Calculated properties

r2SCAN+D3(BJ) run on BaCdO₂ [#152] (remark: without LO-TO splitting) finished: top zone-centre optical mode = 561 cm-1
DD-RSH-CAM run on trigonal K₂SiH₆ finished: computed smallest direct gap = 4.519 eV
r2SCAN+rVV10 run on CaGaInS₄ [#125] finished: computed smallest direct gap = 2.775 eV
r2SCAN+D4 run on SrAg₂Se₂ [#164] finished: ΔEf = -1.02 eV per atom
DFT (PBEsol) run on NbCo₄Al [#216] finished: N(E) within ~0.2 eV of EF = 1.232 states/eV per atom, shear modulus (VRH average) = 101.5 GPa, Young's modulus (Voigt–Reuss–Hill average) = 267.1 GPa, stiffness matrix element C11 = 349.9 GPa, stiffness matrix element C12 = 187.1 GPa, stiffness matrix element C44 = 117.6 GPa
DFT (PBEsol) run on Ta₂Li [#11], pressure: 5 GPa finished: lowest ω_opt(Γ) (< 0 if imaginary) = 56.04 cm-1
MACE-MPA-0 (machine-learned potential) run on CdZnS₂ [#160], -2.4% [0001] uniaxial strain finished: average volume per atom = 22.9 Å3/atom
r2SCAN meta-GGA run on Cd₄S₃Se [#25] (remark: doubtful: two programs disagree under PBEsol) finished: n∞ (orientational average) = 2.400; vs experiment: CdSe0.25S0.75 (alloy, P63mc): refractive index 2.32 (film, transmission)
r2SCAN meta-GGA run on Hf₃TiO₈ [#121] (remark: without LO-TO splitting) finished: top zone-centre optical mode = 755 cm-1
HSE06 hybrid DFT run on MgZr₃Ti₂ [#123] finished: computed electronic band gap = 0.00 eV
DFT (PBEsol) run on WCu₄ [#166] finished: lowest ω_opt(Γ) (< 0 if imaginary) = 63.87 cm-1
r2SCAN-L run on Ta₃AuZn₂ [#123], in the Ta₃CuZn₂ lattice finished: N(E) within ~0.2 eV of EF = 0.462 states/eV per atom
DFT (PBEsol) run on MgScPt [#63], (001) plane strained biaxially by -4.5% (remark: without LO-TO splitting) finished: top zone-centre optical mode = 353 cm-1
PBEsol+DMFT run on 1T-CoTe₂ finished: largest local d moment surviving at long times in the paramagnet = 0.074 Bohr magnetons, instantaneous d-shell moment (maximum over sites) = 1.327 Bohr magnetons, quasiparticle mass enhancement factor m*/mb = 1.169
HSE06 hybrid DFT run on Ba₂OsBiO₆ [#148], +0.75% [1-100] uniaxial strain (remark: not the ground state) finished: average volume per atom = 15.3 Å3/atom
r2SCAN+SOC run on Ba₄SrN₂S₂ [#12] finished: average volume per atom = 29.0 Å3/atom
HSE06 hybrid DFT run on NbZrW [#74] finished: N(E) within ~0.2 eV of EF = 0.604 states/eV per atom, shear modulus (VRH average) = 59.69 GPa, Young's modulus (Voigt–Reuss–Hill average) = 160.7 GPa, Voigt-Reuss-Hill Poisson ratio ν_VRH = 0.346, polycrystalline P-wave velocity = 4.880 km/s, transverse sound velocity vt of the polycrystalline aggregate = 2.367 km/s
BEEF-vdW run on Ga5P4Sb [I-4] (remark: doubtful) finished: conduction-band effective mass = 0.09 m_e
HSE06+D3(BJ) run on SnSe2 [R-3m] finished: average volume per atom = 25.1 Å3/atom; vs experiment: SnSe2 (P-3m1): volume 25.74 Å³/atom (diffraction)
MACE-MPA-0 (machine-learned potential) run on MgAu₂O₄ [#88] finished: average volume per atom = 12.5 Å3/atom
HSE06 hybrid DFT run on V₂GaC MAX phase, +2.4% [11-20] uniaxial strain (remark: without LO-TO splitting) finished: top zone-centre optical mode = 719 cm-1
PET-MAD-S 1.6 (machine-learned potential) run on Ga₂BP₃ [#36] finished: ΔEf = -0.41 eV per atom
PET-OMAD-S (machine-learned potential) run on AgAuSn [#166] finished: stiffness matrix element C44 = 11.96 GPa, Voigt-Reuss-Hill Poisson ratio ν_VRH = 0.412, polycrystalline P-wave velocity = 2.849 km/s, transverse sound velocity vt of the polycrystalline aggregate = 1.101 km/s, θD from the mean sound velocity = 134.7 K
HSE06 hybrid DFT run on thortveitite-type Sc₂Ge₂O₇, (100) plane strained biaxially by -0.75% (remark: without LO-TO splitting) finished: top zone-centre optical mode = 1044 cm-1